[DFT-PBE] NbN in Fm-3m, at 1.5 GPa: volume per atom = 11.0 Å^3/atom [experiment: NbN (Fm-3m) at ambient pressure: volume = 10.50 Å³/atom (diffraction)]
[DFT-PBE] HfTi2MoSi4 in Pmmm: volume per atom = 15.4 Å^3/atom